DFT results

compound & space group & case & method & remark & work function φ [eV] & experimental value \\
\hline
SnAs (100) & I4mm & 9.9 Å thick film & DFT (r2SCAN) & - & 4.93 & - \\
MnRhAs (11-20) & P63mc & 8.1 Å thick film & DFT-PBEsol & - & 4.67 & - \\
Au4Si (001) & C2221 & 7.8 Å thick film & HSE12s & doubtful & 4.89 & - \\
TaW6 (10-10) & R-3 & 10.3 Å thick film & DFT (r2SCAN) & - & 4.57 & - \\
Ti4In & - & (010) film, about 8 Å thick ({001} on the underlying tetragonal axes), with Tl for the outermost In & hybrid DFT (HSE06) & doubtful & 3.99 & - \\
MgYAuCu & - & (110) film, about 7 Å thick, with Li for the outermost Au & DFT (r2SCAN) & - & 3.03 & - \\
BaMg2PtAu (100) & I4mm & 4.4 Å thick film & HSEsol & - & 2.87 & - \\
CaIr2B2 & - & (010) surface slab, around 9 Å in thickness & hybrid DFT (HSE06) & - & 4.54 & - \\
D024 TiPt3 (0001) & P63/mmc & 15.7 Å thick film & r2SCAN+D3(BJ)-ATM+SOC & - & 5.31 & TiPt3 (Pm-3m): work function = 5.02 eV (single crystal, (111) face, ultraviolet photoelectron spectroscopy) \\
AgSn4Sb5 (100) & I4/mmm & 8.5 Å thick film & SOGGA & - & 4.45 & - \\
BaInP (100) & Pnma & 15.2 Å thick film & optB88-vdW & - & 3.29 & - \\
BaCaZn2Ge2 & P-3m1 & (11-20) surface, 8.7 Å film & DFT-PBEsol & - & 3.21 & - \\
BaSrMgIn (110) & F-43m & 11.7 Å thick film & EV93 & - & 2.05 & - \\
TaCuZn2 (110) & P4mm & 7.9 Å thick film & DFT (r2SCAN) & - & 4.39 & - \\
CuZnBi & Cmcm & freestanding sheet, thickness of 2 layers & HSE06+D3(BJ) & doubtful & 4.05 & - \\
Ti3Rh2Pd (110) & P4/mmm & 8.2 Å thick film & DFT-PBEsol & - & 4.27 & - \\